DFT results

formula  space group  system  functional  volume [A^3/atom]  lab value
Ga₄PAs₃  R3m, #160  -  DFT-PBE  23.0  -
Ta₂CN  P3m1, #156  -1% biaxial strain in the (0001) plane  MACE-MPA-0 (machine-learned potential)  12.9  -
NiAs-type MoN  P6₃/mmc, #194  -  DFT-PBE  10.2  MoN (P63mc): volume = 10.01 Å³/atom (diffraction)
NaAs  P4/mmm, #123  -  DFT-PBEsol  19.6  -
Li2NbSbO6  R3  R3 order with 54% unlike pairs  DFT (LDA)  11.1  -
K₂Na₂OI₂  I4/mmm, #139  -  DFT-PBEsol  30.1  -
NaCaI₃  Pnma, #62  -  DFT-PBEsol  38.4  -
RbAu  Pm-3m, #221  -3% biaxial strain in the (001) plane  DFT (r2SCAN)  33.3  unstrained RbAu (Pm-3m): volume = 34.41 Å³/atom (293 K, diffraction)
BaFCl  F-43m, #216  -  PET-OMAD-S (machine-learned potential)  26.5  BaFCl (P4/nmm): volume = 23.56 Å³/atom (diffraction)
TiO₂  P3₂21, #154  -  PET-OMat-S+D3(BJ) (machine-learned potential)  19.9  TiO2 (P42/mnm): volume = 10.39 Å³/atom (diffraction)
PbSi₃  P3m1, #156  -  vdW-DF-C09  24.8  -
CaZnO₂  P-4m2, #115  -0.75% biaxial strain in the (001) plane  DFT-PBEsol  13.0  -
ScInN₂  Pm, #6  -3% uniaxial strain along [100]  DFT-PBEsol  11.7  -
Ge₃Si₇  Imm2, #44  +1.6% biaxial strain in the (001) plane  DFT-PBEsol  21.2  -
SrHf₃O₆  R32, #155  -  DFT-PBEsol  12.7  -
Rb₃MnF₆  P-1, #2  -  PBE+U  19.4  -